Computed values

formula & symmetry & case & theory & remark & result & experiment \\
\hline
NiPd & P-3m1, #164 & - & PET-OMat-S (machine-learned potential) & - & shear modulus (Hill average) 50.70 GPa; Young's modulus (Hill average) 138.8 GPa; elastic constant C11 254.3 GPa; elastic constant C12 149.6 GPa; elastic constant C13 124.6 GPa; elastic constant C33 279.7 GPa & - \\
CdI2-type MgBr2 & - & +1% (0001) biaxial strain, out-of-plane dimension fixed & PBE+D3(BJ) & - & energy relative to the unstrained cell 1.064 meV/atom; mean in-plane stress, positive in tension 0.740 GPa & - \\
GeHfO3 & Pm-3m, #221 & lattice parameters set to GeTiO3 values & DFT-PBE & - & mean distance to the nearest neighbour 2.099 Å; mean distance from the Hf site to its 6 nearest neighbours 1.939 Å & - \\
Ga5As3Sb2 & Cm, #8 & (001)-plane biaxial strain: -2.4% & DFT-PBEsol & - & longest distance from Sb to its first shell of neighbours 2.624 Å; strain normal to the (001) plane 1.794 % & - \\
InCuCl4 & P2/m, #10 & - & PBE+D3(BJ) & - & lattice constant b 3.718 Å; lattice constant c 6.400 Å; density 3.859 g/cm³; mean distance to the nearest neighbour 2.529 Å; β of the conventional cell 91.73 ° & - \\
AsSe & P-3m1, #164 & - & RPBE+D3 & doubtful: it includes the strain energy of another functional's geometry & formation energy -0.09 eV per atom & As4Se4 (monoclinic, P21/c): formation enthalpy -154 kJ/mol (298.15 K) \\
Fe3Y & R-3m, #166 & (0001)-plane biaxial strain: -1% & PET-OMat-S (machine-learned potential) & - & volume 14.9 Å³ per atom & - \\
Y2TaAsO8 & Cm & - & HSEsol & - & calculated band gap 4.17 eV & - \\
LuAgPF & R3m & - & SevenNet-l3i5+D3(BJ) (machine-learned potential) & - & volume 16.1 Å³ per atom & - \\
AgCoMnGe & F-43m, #216 & - & DFT (LDA) & - & density of states within about 0.2 eV of the Fermi level 0.819 states/eV per atom; mean Fermi velocity 3.291 10⁵ m/s; spin polarisation near the Fermi level -21.25 %; largest spin moment on one atom 3.221 μB & - \\
Ni16Mn6P7 & Fm-3m, #225 & - & DFT-PBE & - & lattice constant a 10.96 Å & a = 11.031 Å (diffraction) \\
GaIn3P4 & P-43m, #215 & lattice parameters set to In3GaAs4 values & PET-OMat-S (machine-learned potential) & - & bulk modulus 32 GPa & - \\
Mo4S3Te5 & Pm, #6 & - & r2SCAN+rVV10 & - & density of states within about 0.4 eV of the Fermi level 0.338 states/eV per atom & - \\
Al8Cu4Y & I4/mmm, #139 & (001)-plane biaxial strain: -1.5% & DFT (r2SCAN) & - & density of states within about 0.4 eV of the Fermi level 0.233 states/eV per atom & - \\
Mo3WN4 & P2/m, #10 & - & DFT-PBE & doubtful: it includes the strain energy of another functional's geometry & formation energy -0.40 eV per atom & - \\
InTe & P63/mmc, #194 & under uniaxial strain of +1.6% in the [11-20] direction & PBE+D3(BJ) & without LO-TO splitting & highest zone-center phonon 201 cm⁻¹ & - \\
IrGe & Pnma & -0.5% biaxial strain in the (001) plane & TPSS & - & volume 15.6 Å³ per atom & unstrained IrGe (Pnma): volume 15.37 Å³/atom (diffraction) \\
KCsTeCl6 & F-43m, #216 & under uniaxial strain of +2% in the [110] direction & DFT-PBEsol & doubtful & electron effective mass 0.67 electron masses & - \\
wurtzite MgTe & - & under uniaxial strain of +2.4% in the [0001] direction, other dimensions fixed & MACE-MPA-0 (machine-learned potential) & - & energy relative to the unstrained cell 3.889 meV/atom; uniaxial stress, positive in tension 1.489 GPa & - \\
TaSiC2 & P3m1, #156 & - & PET-OMat-S (machine-learned potential) & - & elastic constant C44 50.13 GPa; Poisson's ratio (Hill average) 0.309; longitudinal speed of sound in a polycrystal 6.267 km/s; transverse speed of sound in a polycrystal 3.295 km/s; elastic Debye temperature 474.2 K & - \\
GaInP2 & P3m1, #156 & (0001)-plane biaxial strain: +1.6% & DFT-PBEsol & - & strain normal to the (0001) plane -0.726 % & - \\
SnPbI4 & - & 2D sheet & PET-OMat-S (machine-learned potential) & - & mean in-plane Young's modulus of the sheet 13.67 N/m & - \\
Au2Mn & I4/mmm, #139 & (001)-plane biaxial strain: +2.4% & optB86b-vdW & - & volume 16.7 Å³ per atom & - \\
Zn3CdS2Se2 & P3m1, #156 & - & SevenNet-l3i5 (machine-learned potential) & - & shear modulus (Hill average) 20.09 GPa; Young's modulus (Hill average) 54.01 GPa; elastic constant C11 82.61 GPa; elastic constant C12 45.16 GPa; elastic constant C13 39.07 GPa; elastic constant C33 110.5 GPa & - \\
AlBN2 & P-6m2, #187 & - & PBE0 & - & calculated smallest direct gap 4.298 eV & - \\
NiTiSi & F-43m, #216 & - & DFT-PBE & - & volume 14.5 Å³ per atom & NiTiSi (Pnma): volume 13.19 Å³/atom (diffraction) \\
GeSb2Se2Te2 & - & sheet, +3.6% biaxial strain in its plane & HSE06@PBE & doubtful: the step to a band edge, which was taken from another method's bands, may not hold here & calculated band gap 0.58 eV & - \\
Pt2Si & I4/mmm, #139 & - & LAK & - & formation energy -0.76 eV per atom & formation enthalpy -213 kJ/mol (298 K) \\
NiPtFeMn & Pmmm, #47 & -2.4% (001) biaxial strain, out-of-plane dimension fixed & DFT-PBEsol & - & density of states within about 0.4 eV of the Fermi level 0.933 states/eV per atom; largest spin moment on one atom 2.921 μB; mean in-plane stress, positive in tension -11.95 GPa & - \\
WO3 & P4/nmm, #129 & - & PET-OMAD-S (machine-learned potential) & - & shear modulus (Hill average) 94.73 GPa; Young's modulus (Hill average) 240.3 GPa; energy relative to the Pm-3m structure -16.83 meV/atom & - \\
VSeTe & - & 2D sheet & DFT (r2SCAN) & - & largest spin moment on one atom 1.213 μB & - \\
LaFeO3 & R-3c & at 12 GPa & DFT-PBEsol & - & volume 10.5 Å³ per atom & LaFeO3 (Pnma) at ambient pressure: volume 12.10 Å³/atom (50 K, diffraction) \\